Computed values

Within rev-vdW-DF2, HfN₃TiZr in Imm2 is found to have an average DOS within approximately ±0.4 eV of the Fermi level of 0.401 states/eV per atom.

The (100) surface plane of O₂V(R) (13.6 Å slab) was studied in DFT-LDA, where its calculated band-gap energy equals 0.00 eV. In experiments on bulk VO2 (phase not stated), the band gap is 0.67 eV (semiconducting state, below transition).

Within AM05, a (010) thin film of InN₆Sc₂Y₃ (approximately 7 Å in thickness, {110}-oriented with respect to the parent tetragonal axes) is found to have an ionisation energy of 3.00 eV.

Mo substituting for Ti in TiTaSi4 in C2 (1 in 5) was studied in PET-MAD-S 1.6 (machine-learned potential), where its ΔE_sub equals 1.23 eV.

Within DFT (r2SCAN), InPb₄Te₅ (110) in I4/mmm (9.6 Å slab) (remark: doubtful: it includes the strain energy of another functional's geometry) is found to have a surface energy of 0.24 J m-2.

Within DFT (PBE), a neutral Vac_Nb center (site 2 of 2) in LaNb₂O₈Y in C2 (24-atom supercell, referenced to the pure elements) is found to have a defect formation enthalpy ΔHf of 16.67 eV.

Within DFT-LDA, a C_N center (site 2 of 2) in orthorhombic GeMgN₂ (x_C = 12.5%) is found to have a lattice parameter a of 5.452 Å, a b-axis lattice constant of 6.606 Å, a lattice constant c of 5.221 Å, an average of the 4 shortest interatomic distances from the doping site of 2.025 Å and a ΔV_atom/V_atom of 2.156 %.

Within DFT (PBE), Se₂SnTe₂Zr in Pm is found to have an average DOS within approximately ±0.2 eV of the Fermi level of 0.287 states/eV per atom.

N-phase NaNbO₃ (112̄0) (10.8 Å slab) was studied in DFT-LDA, where its calculated direct band gap equals 2.629 eV. Experimentally, bulk NaNbO3 (Pbcm) has a smallest direct gap of 4.45 eV (295 K, spectroscopic ellipsometry).

Within DFT (PBE), HfMoN₂ (112̄0) in P6̄m2 (5.9 Å slab) (remark: doubtful: it includes the strain energy of another functional's geometry) is found to have a surface energy of 2.26 J m-2.

BiO₂Rb (001) in C2/c (7.6 Å slab) was studied in DFT (PBE), where its calculated band-gap energy equals 2.08 eV.

Within DFT (r2SCAN), HfO₄V (110) in I4₁md (4.7 Å slab) is found to have a largest atomic spin magnetic moment of 0.961 μB.